We ran HSE on PdI2Br in C2, No. 5 and found that its computed Eg is 0.53 eV.

When Li2SrCaH6 in P4/mmm, No. 123 is calculated with HSE, the computed Eg is 2.47 eV.

Measurements on Tl2Hg3Se4 (C2/c) find an optical gap of 1.57 eV (at an unstated temperature). When Tl2Hg3Se4 in Pnma, No. 62 is calculated with HSE, the computed Eg is 1.52 eV.

When Li5Mn3P4 in I-42m is calculated with r²SCAN, the computed Eg is 0.00 eV.

When Cu8PbSn in Cmcm, No. 63 is calculated with r²SCAN, the computed Eg is 0.00 eV.

We ran HSE on RbK3Ni2C4 in P-3m1, No. 164 and found that its computed Eg is 1.06 eV.

We ran HSE on NiPd3S4 in P4_2/m, No. 84 and found that its computed Eg is 1.05 eV.

When Cu3FeF6 in R-3, No. 148 is calculated with r²SCAN+U, the computed Eg is 0.97 eV.

When NaLi2As in Fm-3m, No. 225 is calculated with HSE, the computed Eg is 1.74 eV.

When Lu3O4I in Cmcm, No. 63 is calculated with HSE, the computed Eg is 5.51 eV.

We ran r²SCAN on La2Be2TiO7 in C2/c, No. 15 and found that its computed Eg is 3.37 eV.

We ran r²SCAN+rVV10 on Li3Cr3V2S8 in P-3m1 and found that its computed Eg is 0.35 eV.